Simulation summary

formula  space group  case  theory  remark  result  measured
monoclinic Cu2O(SO4)  #12  -  r2SCAN+D4  in its own antiferromagnetic order  magnetic moment 0.00 μB per atom  CuS0.5O2.5 (alloy, C2/m): saturation moment per atom 0.0575 μB (along b, 1.5 K, neutron diffraction)
C15 RbBi2  -  -  vdW-DF2  -  heat of formation -0.34 eV/atom  -
orthorhombic FeSO4  #62  -  vdW-DF2  in its own antiferromagnetic order  magnetic moment 0.00 μB per atom  -
siderite (FeCO3)  #167  -  revPBE  -  lattice parameter a 4.762 Å; lattice constant c 15.821 Å  a = 4.691, c = 15.369 Å (rhombohedral siderite I (calcite type), powder, 300 K, hexagonal setting, synchrotron X-ray diffraction)
orthorhombic BaEr2ZnO5  #62  -  RPBE  of the electrons alone, at long wavelengths  refraction index 2.11; birefringence Δn 0.0206  -
monoclinic LaPO4  -  -  AM05, Reuss's bound, as under hydrostatic pressure  -  B0 104 GPa  bulk modulus 125 GPa (single crystal, high-pressure single-crystal X-ray diffraction)
cubic RbCoF3  #221  -  r2SCAN+D4  the highest of several; with PBEsol+U's ε∞  νLO(Γ) 471 cm^-1  -
CoSb3 skutterudite  -  -  r2SCAN+D3  -  c33 210 GPa; c44 58.8 GPa; c66 58.8 GPa  -
orthorhombic CaGa2O4  #33  -  BLYP  -  ε∞ 3.47  -
hexagonal Ti2CS  #194  -  r2SCAN+D3  -  c33 391 GPa; c44 175 GPa; c66 129 GPa  -
tetragonal ZnSb2O6  #136  -  BLYP  -  calculated bandgap energy 0.30 eV  band gap 3.35 eV (powder, UV-vis diffuse reflectance)
CsCl-type ZrIr  -  -  RPBE  -  heat of formation -0.78 eV/atom  -
spinel HgCr2S4  -  -  DFT-LDA  -  lattice parameter a 10.029 Å  a = 10.235 Å (spinel)
(NH4)6Sb4(SO4)3F12  P3  -  r2SCAN+rVV10  -  heat of formation -1.35 eV/atom  -
orthorhombic Co2Si  -  -  BLYP  -  heat of formation -0.24 eV/atom  formation enthalpy -114 kJ/mol (298 K)
half-Heusler HfNiSn  #216  -  revPBE+D3  -  lattice parameter a 6.044 Å  a = 6.08 Å (half-Heusler, MgAgAs type)
cubic LaIn3  #221  -  r2SCAN+rVV10  -  cohesion energy 3.64 eV/atom  -
pyrochlore La2Hf2O7  Fd-3m  -  r2SCAN+D3  the highest of several  νLO(Γ) 652 cm^-1  -
Heusler Co2TiAl  -  -  r2SCAN+rVV10  -  Co spin moment 1.10 μB  ordered moment 0.35 μB (for Co)
GaNb4S8  F-43m  -  r2SCAN+rVV10  -  magnetic moment 0.00 μB per atom  -
wolframite-type MnMoO4  P2/c  -  r2SCANh  -  heat of formation -2.17 eV/atom  MnMoO4 (C2/m): formation enthalpy -290.7 kcal/mol (298 K)
orthorhombic ZnAs  -  on the r2SCAN structure  G0W0 from r2SCAN  -  calculated bandgap energy 0.90 eV  band gap 0.9 eV (diffuse reflectance)
tetragonal Na3SbS4  #114  -  HSE06 hybrid DFT  -  lattice parameter a 7.181 Å; lattice constant c 7.343 Å  a = 7.145, c = 7.277 Å (tetragonal)
rutile SnO2  #136  -  optB86b-vdW  without LO-TO splitting  highest phonon wavenumber at q = 0 (without LO–TO splitting) 727 cm^-1  highest zone-centre phonon 777 cm⁻¹ (rutile, single crystal, B2g mode)